DFT results

Within r2SCAN, monoclinic Sr4Cu2Al3 [C2/m] is found to have a bulk modulus B0 of 30 GPa.

Within rVV10, Si replacing Se (Si(Se)) (site 4 of 4) in hexagonal niobium(IV) selenide [P-6m2] (1 in 24) is found to have an energy of substitution of 2.43 eV.

a (11-20)-oriented rhombohedral InSbSnS surface [R3m] (4.8 Å film) was studied in PBEsol, where its electron affinity equals 3.91 eV.

Within r2SCAN, La2PtNiZn4 [Amm2] is found to have an average DOS within approximately ±0.4 eV of the Fermi level of 0.438 states/eV per atom.

Within HSE12s, orthorhombic dilithium peroxide [Pnma] is found to have a calculated bandgap energy of 5.16 eV. In the lab, LiO (P63/mmc) shows an optical gap of 3.0 eV (powder, 295 K, UV/Vis diffuse reflectance).

A slab model of the (10-10) surface of Zr3RhCo2Ga3 (about 12 Å thick (on the ordered crystal's own axes), with Fe for the outermost Co) was studied in PBEsol, where its average DOS within approximately ±0.2 eV of the Fermi level equals 0.801 states/eV per atom.

NiCuAl2 [R3m] was studied in LDA, where its average DOS within approximately ±0.2 eV of the Fermi level equals 0.455 states/eV per atom and its mean Fermi velocity ⟨vF⟩ equals 5.238 10⁵ m/s.

Within AM05, a neutral vanadium-on-Cr antisite defect (14-fold site) in tetragonal V2Cr3 [I4/mmm] (25-atom cell, V-rich) (remark: doubtful: it includes the strain energy of another functional's geometry) is found to have an E_form of -0.12 eV.

Within r2SCAN, Al replacing Co (Al(Co)) in tetragonal MgLa2Co2 [P4/mbm] (1 in 12) (remark: doubtful: the cells may be in different spin or electronic states, so their differences needn't come from the stated change) is found to have an energy of substitution of -2.77 eV.

Within HLE17, the (100) surface of InSbSe3 [Pnma] (5.0 Å film) is found to have an electron affinity of 5.82 eV.

Sr replacing Ca (Sr(Ca)) in hexagonal CaCuSb [P63/mmc] (1 in 8) was studied in HSE06, where its average DOS within approximately ±0.4 eV of the Fermi level equals 0.052 states/eV per atom.

The (010) surface of Ag6ZnGa5 [C2/m] (8.7 Å film) was studied in LDA, where its work function equals 4.55 eV.

a (010)-oriented monoclinic NaPSe3 surface [C2/m] (7.7 Å film) was studied in GAM, where its calculated bandgap energy equals 1.23 eV.

rhombohedral Ca6CoNiMn2O12 [R32] was studied in mBEEF (remark: not the ground state; doubtful: it includes the strain energy of another functional's geometry), where its enthalpy of mixing ΔH_mix from the R-3c end members Ca3CoMnO6 and Ca3NiMnO6 equals 0.867 meV atom⁻¹.

A 2D form of rhombohedral TeSe2 [R-3m] (3 layers) was studied in TPSS, where its ionization potential equals 5.50 eV.

Hg substituting for Zn in CdZnO2 [P-4m2] (1 in 8) was studied in r2SCAN, where its energy of substitution equals 2.93 eV.

Within r2SCAN+D3(BJ), a neutral Y-on-Ga antisite (site 2 of 2) in YSc2GaN4 [R3m] (48-atom cell, from the pure elements) is found to have an E_form of -2.93 eV.

Within PBEsol, trigonal Sc3CoAl3Sn2 [P31m] is found to have an average DOS within approximately ±0.4 eV of the Fermi level of 0.451 states/eV per atom.

Within PET-OMat-S (machine-learned potential), orthorhombic MoRu4Ni3 [Pmm2] is found to have a bulk modulus B0 of 249 GPa.

Within PET-OMat-S (machine-learned potential), tetragonal VPd [P4/nmm] is found to have a ΔEf of -0.19 eV atom⁻¹.

Within PET-MAD-S 1.6 (machine-learned potential), a (001)-oriented orthorhombic PbSn2S2Se surface [Cmc21] (8.8 Å film) is found to have a surface formation energy of 0.19 J m⁻².

γ-cupric molybdate was studied in LDA (remark: doubtful: it includes the strain energy of another functional's geometry), where its ΔEf equals -1.63 eV atom⁻¹.

Within r2SCAN, a (101)-oriented scheelite-type calcium molybdenum oxide surface [I41/a] (14.2 Å film) is found to have a surface formation energy of 0.67 J m⁻².

Within HSE06+D3, a 2D form of monoclinic SrMg2I6 [C2/m] (1 layer) is found to have a nearest-neighbor distance averaged over all atoms of 2.964 Å, an out-of-plane distance between the outermost atoms of 3.611 Å, a length of lattice vector a of 4.325 Å and a b of 22.90 Å.